DFT results

compound  symmetry  case  method  remark  result  experiment
Li2PbSn  P4/mmm, #123  uniaxial [110] strain of +1.5%  PBEsol  doubtful: the k-mesh, or the interpolation on it, may be too coarse  average DOS within approximately ±0.2 eV of the Fermi level 0.397 states/eV per atom; average vF 9.987 10⁵ m/s  -
MoReSn2S8  P3m1, #156  -  PBE+D3(BJ)  -  average DOS within approximately ±0.4 eV of the Fermi level 0.223 states/eV per atom  -
Cu4OS  P-43m  +2% uniaxial strain along [111]  PBEsol  -  lowest optical phonon frequency at Γ (imaginary shown as negative) -25.81 cm-1  -
ZrHfCN  Cm, #8  under biaxial strain of +3% in the (010) plane  revPBE  -  calculated energy band gap 0.00 eV  -
chlorargyrite (AgCl)  -  initial structure: rock salt  PBE  -  static k value 15.2  static permittivity 11.15 (298 K)
Co3PtSi4  R3, #146  -  GFN1-xTB (tight binding)  -  mean atomic volume 12.6 Å³ per atom  -
InGaAl2S6  Pm, #6  -  PBEsol  -  S-site bond distance averaged over the first neighbor shell 2.382 Å  -
Bi2Sb2Te3Se3  -  isolated sheet, in-plane εxx = εyy = +0.8%  PBEsol  -  calculated energy band gap 0.36 eV  -
Li2Co3TaO8  R-3m  -  PBE  -  calculated energy band gap 1.02 eV  -
MnCoPdNi  Pmm2, #25  under biaxial strain of -2% in the (001) plane  PBE  -  longest Pd–neighbour distance in the first coordination sphere 2.791 Å; lattice strain perpendicular to the (001) planes 1.789 %  -
TaTe4  P4/mcc, #124  -  MACE-MPA-0 (machine-learned potential)  -  K0 39 GPa  -
CsRb2NiF5  P4/mbm  -  r²SCAN  -  maximum site-projected spin moment 1.720 Bohr magnetons  -
In3Ga5TeSe7  Cm, #8  -  MACE-MPA-0+D3(BJ) (machine-learned potential)  -  mean atomic volume 27.4 Å³ per atom  -
ZrMoCN  R3m, #160  -  SCAN  -  calculated energy band gap 0.00 eV  -
WSSe  P-6m2, #187  -  PBE+D3(BJ)  -  enthalpy of formation -0.74 eV/atom  -
Zn2HfSnN4  Pc, #7  uniaxial [010] strain of +0.75%  PBE  -  total energy per atom referenced to zero strain 0.357 meV per atom; uniaxial tensile stress (negative in compression) 1.126 GPa  -
InNaO  P4/mmm, #123  -  PBE  -  enthalpy of formation -0.91 eV/atom  -
Li2CaGeO4  I-42m  -1.5% biaxial strain in the (001) plane  PBE  -  mean atomic volume 11.3 Å³ per atom  unstrained Li2CaGeO4 (I-42m): volume 10.89 Å³/atom (diffraction)
InS  -  isolated sheet, -1.5% in-plane uniaxial strain perpendicular to the shortest lattice vector  PET-OMAD-S (machine-learned potential)  -  total energy per atom referenced to zero strain 1.183 meV per atom; σ2D (uniaxial, tensile positive) -0.776 N/m  -
AuCd  P63/mmc, #194  -  LDA  -  average DOS within approximately ±0.2 eV of the Fermi level 0.268 states/eV per atom; average vF 11.16 10⁵ m/s  -
M'-YTaO4  -  -  LDA  -  reciprocal of the direction-averaged inverse hole effective mass 1.984 m_0  -
ScGeSbTe4  Cccm, #66  -  PBE  -  mean atomic volume 31.1 Å³ per atom  -
ZrTaB2  P4/mmm, #123  -  PBEsol  -  average DOS within approximately ±0.2 eV of the Fermi level 0.315 states/eV per atom; average vF 7.681 10⁵ m/s  -
Li2TaNbO6  P4/mmm, #123  -  LDA  -  mean atomic volume 11.9 Å³ per atom  -